DFT results

Formula	Symmetry	Case	lab value	Method	Remark	Result
B3NPAs	P3m1	-	-	DFT (PBE)	doubtful: the gap is so narrow that the bands may be inverted	hole eff. mass (directional harmonic avg.) 0.284 m0
CuZr	#129	-	-	EAM (force field)	-	average volume per atom 16.5 Å³/atom
RuNb	#123	-	a = 3.106 Å (β' martensite, tetragonal, intermediate-temperature phase)	DFT (PBEsol)	-	unit cell dimension a 3.029 Å; lattice constant c 3.367 Å; density 10.43 g cm⁻³; mean nearest-neighbor separation 2.724 Å; minimum first-shell distance around Ru 2.724 Å; maximum first-shell Ru–neighbour separation r<sub>max</sub> 3.367 Å
GaIn<sub>3</sub>Pt<sub>2</sub>	#115	-1% uniaxial strain along [100]	-	MACE-MPA-0 (machine-learned potential)	-	strain energy E<sub>s</sub> 0.451 meV atom⁻¹; uniaxial normal stress (compression negative) -0.645 GPa
15R-carborundum	-	-	electron mass 1 m_e (15R)	DFT (PBEsol)	-	CBM effective mass 0.35 m0
Sr2NbGaO6	Fm-3m	-	-	DFT (PBE)	-	density 5.697 g cm⁻³; mean nearest-neighbor separation 2.154 Å; unit cell dimension a 7.968 Å; average nearest-neighbor distance at the 6-coordinate Ga site 1.996 Å
Sn<sub>4</sub>PbS<sub>5</sub>	#139	-	-	PET-MAD-S 1.6 (machine-learned potential)	-	E<sub>f</sub> -0.48 eV atom⁻¹
CdLiF<sub>3</sub>	#221	-	-	DFT (PBE)	-	G<sub>VRH</sub> 15.59 GPa; Young's modulus (Voigt–Reuss–Hill average) 42.89 GPa; c<sub>11</sub> 113.8 GPa; c<sub>12</sub> 29.11 GPa; c<sub>44</sub> 6.77 GPa
InScN<sub>2</sub>	#156	-	-	PET-MAD-S 1.6 (machine-learned potential)	-	c<sub>44</sub> 100.6 GPa; ν (Hill average) 0.244; polycrystalline longitudinal sound velocity 7.388 km s⁻¹; transverse sound velocity v<sub>t</sub> of the polycrystalline aggregate 4.299 km s⁻¹; Debye temperature Θ<sub>D</sub> from the average sound velocity 622.0 K
Al<sub>3</sub>Ga<sub>2</sub>P<sub>2</sub>As<sub>3</sub>	#8	-	-	DFT (PBE)	-	minimum first-shell distance around P 2.388 Å; maximum first-shell P–neighbour separation r<sub>max</sub> 2.405 Å
Sn<sub>2</sub>Ge<sub>5</sub>C	#160	-	-	DFT-LDA	-	E<sub>f</sub> 0.34 eV atom⁻¹
MoSSe	-	2D sheet	-	DFT-LDA	doubtful	electron affinity χ 4.55 eV
RhPtCd4	I4/mmm	-	-	MACE-MPA-0 (machine-learned potential)	-	lowest ω<sub>opt</sub>(Γ) (< 0 if imaginary) 29.43 cm-1
Rh<sub>2</sub>BaP<sub>2</sub>	#139	-	-	DFT (PBE)	-	average volume per atom 20.0 Å³/atom
CuPbK<sub>2</sub>Br<sub>6</sub>	#225	-	-	r2SCAN meta-GGA	-	density 4.237 g cm⁻³; mean nearest-neighbor separation 2.862 Å; unit cell dimension a 10.91 Å; average nearest-neighbor distance at the 12-coordinate K site 3.860 Å
WReTe<sub>4</sub>	-	2D sheet	-	r²SCAN+rVV10	-	electronic density of states near the Fermi level (within about 0.2 eV) 0.319 states/eV per atom
CsCl-type AuMn	-	+3% biaxial strain in the (111) plane	-	DFT (PBE)	-	magnetic moment per atom 0.00 μB/atom
barium yttrium tantalate	#123	-1% uniaxial strain along [110]	-	DFT (PBE)	doubtful	hole eff. mass (directional harmonic avg.) 0.712 m0
ZrHfS<sub>2</sub>Se<sub>2</sub>	#8	-	-	HSE06 hybrid DFT	-	calculated direct band gap 1.154 eV
PbMg<sub>2</sub>Ba	#123	-	-	DFT (PBEsol)	-	lowest ω<sub>opt</sub>(Γ) (< 0 if imaginary) 53.67 cm-1
AuPd	#166	+1% biaxial strain in the (0001) plane	-	vdW-DF-cx	-	calculated E<sub>g</sub> 0.00 eV
strontium tin oxide	#221	on the lattice of SrTiO3	unstrained SrSnO3 (perovskite, Pnma): static permittivity 18 (ceramic, 293 K, at 1 MHz)	DFT (PBEsol)	-	static k value 25.7
Al<sub>4</sub>TeSe<sub>2</sub>S	#156	-0.8% uniaxial strain along [1-100]	-	PBE+D3(BJ)	-	hole eff. mass (directional harmonic avg.) 0.307 m0; strain energy E<sub>s</sub> 0.424 meV atom⁻¹; uniaxial normal stress (compression negative) -0.653 GPa
Ti<sub>5</sub>PbBa<sub>4</sub>O<sub>15</sub>	#123	-	-	DFT (PBE)	-	unit cell dimension a 4.007 Å; lattice constant c 20.02 Å; density 6.385 g cm⁻³; mean nearest-neighbor separation 2.164 Å
HfSi3C4	P3m1	at 6 GPa	-	HSE06 hybrid DFT	-	calculated E<sub>g</sub> 1.55 eV
GaInCu<sub>2</sub>O<sub>4</sub>	#164	-	-	rSCAN	-	average volume per atom 12.3 Å³/atom
NiCoGeSi	#25	+2.4% uniaxial strain along [001]	-	DFT (PBE)	doubtful: it relaxed to a cell whose proportions differ from the given one's by over 8%	average volume per atom 12.5 Å³/atom
TaTiSe<sub>4</sub>	#65	-	-	DFT (PBEsol)	-	electronic density of states near the Fermi level (within about 0.2 eV) 0.519 states/eV per atom
BST 50/50	#123	-	BaSrTi2O6 (alloy, Pm-3m): smallest direct gap 3.96 eV (film, optical transmittance)	HSE06 hybrid DFT	-	calculated direct band gap 3.316 eV
GeSiO4	Cmmm	-	-	rigid-ion Morse (force field)	-	bulk modulus 295 GPa
Ge<sub>4</sub>Si	#12	+1.6% biaxial strain in the (100) plane, other dimensions held	-	DFT (PBE)	-	mean nearest-neighbor separation 2.466 Å; minimum first-shell distance around Si 2.390 Å; maximum first-shell Si–neighbour separation r<sub>max</sub> 2.477 Å
PbSb2O6-type SrSb2O6	P-31m	-1% uniaxial strain along [0001]	-	PBE+D3(BJ)	doubtful	hole eff. mass (directional harmonic avg.) 3.764 m0